Ga1 Hf1 Pt2 [No. 194] by r²SCAN+SOC -> density of states within about 0.2 eV of the Fermi level 0.373 states/eV per atom
Ba2Ag2S2Se [C2/m] by AM05 -> energy of formation -1.17 eV per atom
hcp Au, relaxed from hcp by HISS+SOC -> computed band gap 0.00 eV [expt.: Au (Fm-3m): band gap 0 eV (a metal, no gap)]
In3Ga2P4Sb [Cm] by PET-OMAD-S (machine-learned potential) -> bulk modulus 63 GPa
Cr3 Mn1 W2 [No. 38] by AM05 (remark: doubtful: it includes the strain energy of another functional's geometry) -> energy of formation 0.10 eV per atom
Be1 S2 Zn1 [No. 115] by WC -> volume 16.6 Å³ per atom
F4 In2 Sr1 [No. 139] by vdW-DF-cx -> elastic constant C13 15.94 GPa, elastic constant C33 34.65 GPa, elastic constant C44 19.12 GPa, Poisson's ratio (Hill average) 0.239
Ir1 Lu2 Mg1 O6 [No. 148], lattice parameters set to MgLu2CoO6 values by DFT (PBEsol) (remark: without LO-TO splitting) -> top optical phonon 782 cm⁻¹
Ta2 Ti4 W3 [No. 164] by AM05 (remark: doubtful) -> density of states within about 0.2 eV of the Fermi level 1.640 states/eV per atom
NaCaCdSb [F-43m] by DFT (r2SCAN) -> volume 27.3 Å³ per atom
Hg8 Se1 Te7 [No. 156] by r²SCAN+rVV10 -> energy of formation -0.15 eV per atom
Ba1 Cl6 Mg1 Tl2 [No. 148], lattice parameters set to SrMgTl2Cl6 values by GAM -> lowest optical phonon at the zone centre (negative if imaginary) 19.34 cm⁻¹, mean electronic relative permittivity 3.195, long-wavelength refractive index (mean over directions) 1.787, birefringence (extraordinary less ordinary index) -0.045